| Crystal | Symmetry | System | Theory | Remark | Result | measured |
|---|---|---|---|---|---|---|
| rhombohedral MnCN$_2$ | #166 | - | r²SCAN | - | ΔE$_f$ -0.30 eV per atom | - |
| HfTe5 | Cmcm | - | vdW-DF3-opt2 | - | cell volume per atom 33.0 Å3/atom | volume 32.95 Å³/atom (diffraction) |
| Zr2Zn | I4/mmm | (100) surface | r2SCAN+rVV10 | - | E$_{vac}$ − E$_F$ 3.66 eV | - |
| stannite CuZn$_2$GaS$_4$ | - | - | r2SCAN's bands fitted to HSE06's (with spin-orbit coupling) | - | HSE06+SOC band gap of the bands used 2.69 eV | - |
| hexagonal Cu$_3$Ta$_7$O$_{19}$ | #176 | - | HSE06 | - | calculated energy band gap 2.47 eV | - |
| ScInN2 | Pmc21 | - | G0W0 with the Bethe-Salpeter equation (from r2SCAN) | estimated for the indirect exciton, with the direct one at 3.01 eV | calculated optical band gap (G0W0-BSE) 2.61 eV | - |
| tetragonal AgIn$_3$As$_2$Se$_2$ | #115 | - | r²SCAN | - | net magnetization 0.00 μB/atom | - |
| Ag2HgSnTeS3 | P1 | (010) surface | r²SCAN | - | surface energy γ 0.27 J m⁻² | - |